Compound & Symmetry & Case & expt. & Functional & Remark & Result \\
\hline
Al3GaP4 & Cm & - & - & GGA-PBEsol & without LO-TO splitting & highest-frequency Γ mode without LO–TO splitting 434 cm⁻¹ \\
MgZn₃S₄ & P3m1 & - & Zn0.75Mg0.25S (alloy, P63mc): band gap 3.95 eV (film, 300 K, optical transmission) & B3LYP & - & calculated energy gap 3.89 eV \\
rock-salt LiF & - & under uniaxial strain of +1% in the [001] direction & unstrained LiF (Fm-3m): volume 8.17 Å³/atom (diffraction) & PBEsol+D3 & - & volume per atom 7.9 Å3/atom \\
Al₄PSb₃ & Pmm2 & under biaxial strain of -1% in the (001) plane & - & GGA-PBEsol & without LO-TO splitting & highest-frequency Γ mode without LO–TO splitting 398 cm⁻¹ \\
ScAlN₂ & P3m1 & - & - & GGA-PBE & - & harmonic average of the effective mass of holes over crystal directions 2.850 m_e \\
Ti₃VB₄ & Pm & under biaxial strain of +1% in the (001) plane & - & GGA-PBE & - & volume per atom 10.4 Å3/atom \\
TaNb3Se6 & Pm & -1% biaxial strain in the (001) plane & - & GGA-PBEsol & - & cell length a 6.442 Å; unit cell dimension b 3.339 Å; unit cell dimension c 9.195 Å; mass per unit volume 8.055 g/cc; average nearest-neighbor distance 2.560 Å; minimum first-shell distance around Nb 2.505 Å \\
BaSrMn2O6 & P-6m2 & - & - & PBE0 & not the ground state & magnetic moment per atom 0.60 μ_B/atom \\
Mn₂GaAlSn₂ & P4mm & non-spin-polarized & - & GGA-PBE & - & cell length a 4.190 Å; unit cell dimension c 5.916 Å; mass per unit volume 7.099 g/cc; average nearest-neighbor distance 2.586 Å \\
scheelite-type BaWO₄ & I4₁/a & - & - & GGA-PBEsol & - & volume per atom 16.4 Å3/atom \\
VZrTiN₃ & P3m1 & strained +1.5% in shear between [112̄0] and [0001] & - & MACE-MPA-0 (machine-learned potential) & - & ΔE vs. the undeformed cell 0.962 meV/atom; shear component of the stress tensor 2.035 GPa \\
CuAu-I AlGaAs₂ & - & - & - & PET-MAD-S 1.6 (machine-learned potential) & without LO-TO splitting & highest-frequency Γ mode without LO–TO splitting 367 cm⁻¹ \\